Within HSE06 hybrid DFT, the (10-10) surface of Mg6RhBi2 (P-62m, No. 189) (14.0 Å thin film) (remark: doubtful) is found to have a work function of 3.71 eV. ordered Bi2Mo0.5W0.5O6 (C2, No. 5) was studied in DFT-LDA, where its calculated band gap equals 1.91 eV. When Bi2Mo0.5W0.5O6 (alloy, Pca21) is measured, the band gap is 2.59 eV (diffuse reflectance).